Simulation summary

According to DFT-r2SCAN, intermetallic Mo₂ReAl(100) (space group Fm3̄m, no. 225) has a surface formation energy of 2.66 J/m². At the r2SCAN+rVV10 level, Li₂Mo₂O₇ (lithium dimolybdate) (space group P1̄, no. 2) shows an incompressibility of 44 GPa. According to DFT-r2SCAN, O5 Sb1 V1 (space group P1̄, no. 2) has a formation energy of -1.98 eV/atom. According to OFR2, Lu5MgHf2N8 (space group C2/m) has a formation energy of -1.89 eV/atom. At the DFT-r2SCAN level, F3 O3 Rb2 Sr1 Ta1 (space group R3m, no. 160) shows a mass density of 5.24 g/cm3, a decomposition energy ΔE_d (compound minus competing phases) of 48 meV/atom and a cohesion energy of 5.48 eV/atom. At the DFT-r2SCAN level, Mg₄In₂N (magnesium indium nitride) (space group Cmmm, no. 65) shows a theoretical energy gap of 0.00 eV. At the r2SCAN+U level, Bi22 Cu8 Gd1 O48 Y1 (space group P1, no. 1) shows an incompressibility of 59 GPa. At the DFT-r2SCAN level, Gd4NiHf2O12 (space group P1) shows a formation energy of -3.21 eV/atom. According to DFT-r2SCAN, As7 O20 Sb1 (space group P1, no. 1) has a formation energy of -1.19 eV/atom. According to DFT-HSE06, Na3AgO (space group Pm-3m) has a V/N of 19.9 Å³/atom. At the r2SCAN+rVV10 level, BaSrBe₄N₄ (barium strontium beryllium nitride) (space group I4/mcm, no. 140) shows a magnetization M of 0.00 μB/atom. According to DFT-r2SCAN, interstitial H in Ti2TaN3 (space group P63/mmc) has a binding energy E_b of one inserted H atom of -0.96 eV, a volume change on inserting one H atom of 3.0 Å³ and a difference in total cell magnetic moment (with minus without one interstitial H atom) of 0.00 μB. At the DFT-r2SCAN level, rutile hafnium dioxide (space group P4₂/mnm, no. 136) shows a mass density of 9.27 g/cm3, a decomposition energy ΔE_d (compound minus competing phases) of 41 meV/atom and a cohesion energy of 7.78 eV/atom. Experimentally, HfO2 (phase not stated) has a cohesive energy of 7.815 eV per atom (heats of formation). Experimentally, HfO2 (tetragonal, P42/nmc) has a density of 10 g/cm³. At the r2SCAN+rVV10 level, Pr₃NiCl₃ (praseodymium nickel chloride) (space group I4₁32, no. 214) shows a V/N of 27.6 Å³/atom. At the DFT-HSE06 level, LuBi3O6 (space group R-3) shows a theoretical energy gap of 3.45 eV. At the r2SCAN+rVV10 level, ordered Ga₀.₅Al₀.₅Te(401̄) (space group Cm, no. 8) (remark: perhaps lowered by a distortion) shows a surface formation energy of 0.34 J/m². According to vdW-DF-cx, MoAs23Te12Se24 (space group Pm) has a mass density of 5.89 g/cm3, a decomposition energy ΔE_d (compound minus competing phases) of 35 meV/atom and a total density of states (TDOS) at E_F of 0.02 per eV per atom. According to DFT-r2SCAN, TiVZnC (titanium vanadium zinc carbide) (space group P6₃mc, no. 186) has a V/N of 12.7 Å³/atom. According to DFT-r2SCAN, Ba8 Hf3 O24 Sc1 Ta4 (space group P4/mmm, no. 123) has a V/N of 14.1 Å³/atom. According to DFT-r2SCAN, a (100)-oriented surface of BeAl₂O₄ (beryllium aluminum oxide) (space group Fd3̄m, no. 227) has an E_vac − E_VBM of 6.95 eV. According to DFT-r2SCAN, LiPa₂TaO₈ (lithium protactinium tantalum oxide) (space group P4̄2m, no. 111) has an ε_elec from r2SCAN of 5.27. According to HSEsol, LaTaO₄ (lanthanum orthotantalate) (space group C2/c, no. 15) has a theoretical lowest direct bandgap of 5.76 eV, a mass density of 7.93 g/cm3 and a decomposition energy ΔE_d (compound minus competing phases) of 9 meV/atom. According to r2SCAN+rVV10, Sb4 Te3 (space group R3̄m, no. 166) has an incompressibility of 34 GPa. According to DFT-PBEsol, Al5 Ge1 P4(110) (space group I4̄, no. 82) has a vacuum work function of 4.54 eV. At the RPBE level, the (210) surface of CoRhGe2 (space group P21/c) shows a H adsorption energy (RPBE) of -0.23 eV, a S adsorption energy (RPBE) of -0.75 eV and a RPBE adsorption energy difference E_ads(H) − E_ads(S) of 0.52 eV. At the DFT-r2SCAN level, B3 Ba1 C3 Gd1 (space group Cmce, no. 64) shows a Wulff-shape surface energy Σγ_hkl A_hkl/ΣA_hkl of 0.66 J/m², a Wulff area fraction of the main facet family of 61 %, a flatness of the equilibrium crystal shape of 3.91, a degree of elongation of the equilibrium particle shape of 1.01, a Wulff shape sphericity Ψ of 0.69 and a formation energy of a 5 nm nanoparticle of -0.336 eV/atom. At the DFT-r2SCAN level, Mg3In4Ga (space group I4/mmm) shows a mass density of 5.54 g/cm3, a decomposition energy ΔE_d (compound minus competing phases) of 51 meV/atom, a cohesion energy of 2.27 eV/atom and a total density of states (TDOS) at E_F of 0.40 per eV per atom. According to DFT-HSE06, Na₂Ti₂O₅ (sodium dititanate) (space group C2/m, no. 12) has a V/N of 13.7 Å³/atom. According to DFT-r2SCAN, Ni2SbAs (space group Pmmn) has a V/N of 15.6 Å³/atom. According to r2SCAN+rVV10, HfW₃Cl₁₀ (hafnium tungsten chloride) (space group C2/m, no. 12) has a V/N of 28.0 Å³/atom. According to r2SCAN+U, the Hᵢ defect in Mg₅FeO₆ (magnesium iron oxide) (space group C2/m, no. 12) has a binding energy E_b of one inserted H atom of -2.85 eV, a volume change on inserting one H atom of 5.7 Å³ and a difference in total cell magnetic moment (with minus without one interstitial H atom) of 1 μB. At the a learned potential, on a structure that the potential relaxed and DFT didn't level, ZrAl₂ (zirconium dialuminide) (space group Cmmm, no. 65) shows a MLIP-relaxed volume (no DFT relaxation) of 17.81 Å³/atom, a MLIP formation energy (MLIP-relaxed structure, no DFT relaxation) of -0.541 eV/atom and a MLIP energy above competing phases (MLIP-relaxed structure, no DFT relaxation) of 24 meV/atom. As measured, ZrAl2 (C14 Laves, MgZn2 type (hP12), P63/mmc) has a formation enthalpy of -168.9 kJ/mol (298 K, solution calorimetry in liquid Al).